Calculated properties

1. SnPtS2Se2 in C2/m: PET-MAD-S 1.6+D3(BJ) (machine-learned potential) (remark: without LO-TO splitting) highest optical phonon frequency at Γ 322 cm⁻¹
2. β-tungsten monoboride, +1% uniaxial strain along [001]: r2SCAN (remark: without LO-TO splitting) highest optical phonon frequency at Γ 646 cm⁻¹
3. SrCu2Te2 in I4/mmm: optPBE-vdW (remark: without LO-TO splitting) highest optical phonon frequency at Γ 133 cm⁻¹
4. Ga5N2As3 in R3m, at 12 GPa: SOGGA (remark: without LO-TO splitting) highest optical phonon frequency at Γ 651 cm⁻¹
5. TaFe2Rh in I4/mmm, on the lattice of CrFe2Rh: r2SCAN (remark: doubtful; without LO-TO splitting) highest optical phonon frequency at Γ 307 cm⁻¹
6. KZrSbO5 in C2/c, on the lattice of KZrPO5: PBEsol (remark: without LO-TO splitting) highest optical phonon frequency at Γ 891 cm⁻¹
7. L12 AuNi3: HSE06 (remark: without LO-TO splitting) highest optical phonon frequency at Γ 255 cm⁻¹
8. NaScO2 in I41/amd: PBEsol (remark: without LO-TO splitting) highest optical phonon frequency at Γ 481 cm⁻¹
9. InGa2AlAs4 in Pmm2, -0.8% biaxial strain in the (001) plane: HSE06 (remark: without LO-TO splitting) highest optical phonon frequency at Γ 380 cm⁻¹
10. silver aluminum selenide in R-3m, on the lattice of AgAlS2: r2SCAN (remark: without LO-TO splitting) highest optical phonon frequency at Γ 445 cm⁻¹
11. Mg2SnS3O in Cm, +1.8% shear strain between [001] and [010]: PET-OMAD-S (machine-learned potential) (remark: without LO-TO splitting) highest optical phonon frequency at Γ 553 cm⁻¹
12. Gd2MnNi2 in Immm: MACE-MPA-0 (machine-learned potential) (remark: doubtful: it relaxed to a cell whose proportions differ from the given one's by over 8%; without LO-TO splitting) highest optical phonon frequency at Γ 199 cm⁻¹
13. Ti2PtPdGa2 in P-6m2: HSE06 (remark: without LO-TO splitting) highest optical phonon frequency at Γ 287 cm⁻¹
14. SnSb2Te4 in R-3m, +2.4% biaxial strain in the (0001) plane, other dimensions held: LDA (remark: without LO-TO splitting) highest optical phonon frequency at Γ 156 cm⁻¹; vs experiment: unstrained SnSb2Te4 (R-3m): highest zone-centre phonon = 160.9 cm⁻¹ (Raman scattering)
15. WGeSi in P4/mmm: PBEsol (remark: without LO-TO splitting) highest optical phonon frequency at Γ 423 cm⁻¹
16. MgCu2GeTeSe3 in Cm: PBEsol (remark: without LO-TO splitting) highest optical phonon frequency at Γ 280 cm⁻¹
17. TlCl2Br in Cm, at 3 GPa: HSE06+D3 (remark: without LO-TO splitting) highest optical phonon frequency at Γ 260 cm⁻¹
18. Rb2PdOSe in Imm2: r2SCAN+D3(BJ)-ATM (remark: without LO-TO splitting) highest optical phonon frequency at Γ 422 cm⁻¹
19. GaAl3P2As2 in R3m: SevenNet-0 (machine-learned potential) (remark: without LO-TO splitting) highest optical phonon frequency at Γ 400 cm⁻¹
20. TiVCo2As2 in P-4m2: PET-OMat-S (machine-learned potential) (remark: without LO-TO splitting) highest optical phonon frequency at Γ 292 cm⁻¹
21. Hf2MoIn in P4/mmm: HSE06 (remark: without LO-TO splitting) highest optical phonon frequency at Γ 206 cm⁻¹
22. HgNi in Pm-3m, -0.75% biaxial strain in the (001) plane: HISS (remark: without LO-TO splitting) highest optical phonon frequency at Γ 187 cm⁻¹
23. titanium monoselenide in P63/mmc, +1% uniaxial strain along [0001], other dimensions held: PBEsol+D3(BJ) (remark: without LO-TO splitting) highest optical phonon frequency at Γ 285 cm⁻¹
24. ScIr3 in Pm-3m, on the lattice of TiIr3: PET-OMAD-S (machine-learned potential) (remark: without LO-TO splitting) highest optical phonon frequency at Γ 300 cm⁻¹